DFT results

body-centered cubic barium
functional: GGA-PBE
average volume per atom: 63.6 Å3/atom
experiment: volume = 63.44 Å³/atom (300 K, diffraction)

WN [P63mc], (10-10) surface, 5.1 Å film
functional: GGA-PBE
average distance from each atom to its closest neighbor: 1.919 Å
height difference between the highest and lowest nuclei in the film: 3.473 Å
separation of the closest pair of atoms: 1.919 Å

rutile-type ruthenium dioxide, neutral Ru vacancy, 24-atom cell, O-rich
functional: MACE-MPA-0 (machine-learned potential)
ΔEf: -0.46 eV

tetragonal zirconium trialuminide, (100)-oriented surface, 8.0 Å film
functional: GGA-PBEsol
work function Φ: 4.32 eV
experiment: ZrAl3 (phase not stated): work function = 3.31 eV (1400 K, approximate)

orthorhombic TiNiSi [Pnma], (001)-oriented surface, 13.9 Å film
functional: GGA-PBEsol
average distance from each atom to its closest neighbor: 2.373 Å
height difference between the highest and lowest nuclei in the film: 12.67 Å
separation of the closest pair of atoms: 2.249 Å

MnP2SnS6 [C2]
functional: LDA
remark: doubtful
CBM effective mass: 2.77 mₑ

Zr2CN [Pmmm], neutral C vacancy, under +3% of biaxial strain in the (100) plane ({110} on the underlying cubic axes), 32-atom cell
functional: GGA-PBEsol
density of electronic states g(E) within roughly 0.4 eV on either side of the Fermi level: 0.275 states/eV per atom

SrBiS2F [P4/nmm], two-dimensional crystal, 2 layers
functional: rev-vdW-DF2
ionization potential: 5.42 eV

LaRhSi3 [I4mm], (100)-oriented surface, 12.7 Å film
functional: GGA-PBE
work function Φ: 3.96 eV

SnPbSeS [I-4m2]
functional: GGA-PBE
remark: doubtful: it includes the strain energy of another functional's geometry
mixing enthalpy with respect to P4/mmm SnPbSe2 and P4/mmm SnPbS2: 7.958 meV per atom

Sr4HgCdGe2 [R-3m], neutral Sr vacancy (next to 3 Cd, 4 Ge and 1 Hg), 32-atom cell, from the pure elements
functional: GGA-PBEsol
ΔEf: 1.04 eV

WC-type molybdenum mononitride, (11-20)-oriented surface, 7.1 Å film
functional: LDA
work function Φ: 4.66 eV
experiment: MoN (phase not stated): work function = 5.33 eV (capacitor top electrode material)

Sc4Ir7Si6 [Im-3m], Hf-for-Sc substitution, 1 in 8
functional: LDA
remark: doubtful: it includes the strain energy of another functional's geometry
substitution energy E_sub: 0.10 eV

ordered NiSe0.5Te0.5 [P4mm]
functional: r²SCAN
density of electronic states g(E) within roughly 0.2 eV on either side of the Fermi level: 0.889 states/eV per atom
average vF: 3.649 10⁵ m/s

Mg2AlNbO6 [R3], Au-for-Mg substitution (site 1 of 2), 25% Au
functional: GGA-PBE
total spin magnetic moment of the cell: 1 μB
maximum site-projected spin moment: 0.466 μB

Ba2TeS5 [Cmm2]
functional: GGA-PBEsol
average volume per atom: 24.7 Å3/atom

AgAl3 [C2/m], (010)-oriented surface, 7.4 Å film
functional: PBE+D3(BJ)
work function Φ: 4.22 eV

BiSb3Te6 [Cm], neutral Te vacancy (site 5 of 6), 30-atom cell, from the pure elements
functional: PBE+D3(BJ)
ΔEf: 1.59 eV

Ti3MoSi2C6 [C2], (100)-oriented surface, 4.8 Å film
functional: r²SCAN
surface energy γ: 1.64 J m-2

CaCd2P2 [P-3m1], (11-20) surface, 4.3 Å film
functional: PET-OMat-S (machine-learned potential)
surface energy γ: 0.64 J m-2

zirconium silicate [I41/amd], (110)-oriented surface, 9.3 Å film
functional: LDA
surface energy γ: 1.51 J m-2

Mg4Zn2CdO7 [C2/m]
functional: GGA-PBEsol
remark: doubtful: it includes the strain energy of another functional's geometry
formation energy per atom: -2.12 eV per atom

IrCoGeSi [P21], (001) surface, 14.3 Å film
functional: GGA-PBEsol
work function Φ: 4.58 eV

HfSnS4 [Imma], (110)-oriented surface, 10.2 Å film
functional: rev-vdW-DF2
ionization potential: 6.39 eV